At the GGA-PBEsol level, neutral interstitial Hg in Zn<sub>3</sub>HgCd<sub>2</sub>S<sub>6</sub> (Pm) (24-atom cell, from the pure elements) shows a formation energy of 2.73 eV.
Experiment gives LiNb3O8 (P21/c) a band gap of 3.71 eV (powder, diffuse reflectance). At the DD-RSH-CAM level, LiNb3O8 (P21/c) shows a calculated VBM–CBM gap of 5.66 eV.
According to SCAN+rVV10, the (110) face of CrSi (P4/nmm) (10.6 Å film) (remark: doubtful: it includes the strain energy of another functional's geometry) has a specific surface energy of 2.19 J m⁻².
According to GGA-PBEsol, Ga<sub>2</sub>Mg<sub>4</sub>Sr (Cmmm) has a bulk modulus B<sub>0</sub> of 41 GPa.
According to HSE, a film, in (001) orientation, of Bi<sub>4</sub>Sc<sub>5</sub>Se (about 15 Å thick (on the ordered crystal's own axes), with In for the outermost Bi) has a density of states within about 0.2 eV of the Fermi energy of 0.394 states/eV per atom.
According to r²SCAN+SOC, a Ta dopant on a Zr site (site 2 of 2) in AuZr<sub>4</sub>C<sub>2</sub>As (P-6m2) (1 in 16) (remark: doubtful: it includes the strain energy of another functional's geometry) has an energy of substitution of 0.77 eV.
According to r²SCAN, a neutral Ni vacancy (next to 4 Mn and 8 Ni) in MnFeNi6 (P4/mmm) (32-atom cell) has a density of states within about 0.4 eV of the Fermi energy of 0.538 states/eV per atom, a spin polarization near E<sub>F</sub> of -42.46 %, a total spin moment per cell of 41.78 Bohr magnetons and a largest local spin magnetic moment μ<sub>spin</sub> of 3.665 Bohr magnetons.
At the r²SCAN+D3(BJ) level, Sb substituting for Se (site 3 of 4) in W3VSe8 (P-6m2) (1 in 24) (remark: doubtful: it includes the strain energy of another functional's geometry) shows an energy of substitution of 2.33 eV.
At the r²SCAN level, a Li dopant on a Zn site in ZnGeH<sub>6</sub> (R-3) (1 in 4) shows a density of states within about 0.4 eV of the Fermi energy of 0.109 states/eV per atom.
According to r²SCAN, Zn<sub>5</sub>Sc<sub>4</sub>Lu<sub>2</sub>Si (C2/m) has a cell volume per atom of 19.1 Å3/atom.
According to TPSS, Ga substituting for In (next to 3 As and 1 Sb) in InAl2As2Sb (Pm) (1 in 4) (remark: doubtful: it includes the strain energy of another functional's geometry) has an energy of substitution of -0.27 eV.
At the r²SCAN level, Cu substituting for Pd (13-fold site) in Pd3B (Pnma) (1 in 24) shows an energy of substitution of 0.41 eV.
At the r²SCAN level, a neutral Ti vacancy (site 1 of 2) in Ti6GaSi (P-6m2) (24-atom cell) shows an average outward displacement of the defect's nearest neighbors of -0.058 Å and a maximum change in position of a host atom of 0.234 Å.
According to r²SCAN-L, CoMgAs (Pnma) has a density of states within about 0.4 eV of the Fermi energy of 0.620 states/eV per atom.
According to r²SCAN, the (110) face of Al<sub>2</sub>PdMn (P4/mmm) (6.0 Å film) (remark: doubtful: it includes the strain energy of another functional's geometry) has a specific surface energy of 1.56 J m⁻².
At the r²SCAN level, a neutral vacant Cu site in Al<sub>4</sub>CuRu<sub>3</sub> (Pmmm) (32-atom cell) (remark: doubtful: the result may have an error that comes from the set-up or the analysis) shows an average outward displacement of the defect's nearest neighbors of -0.015 Å.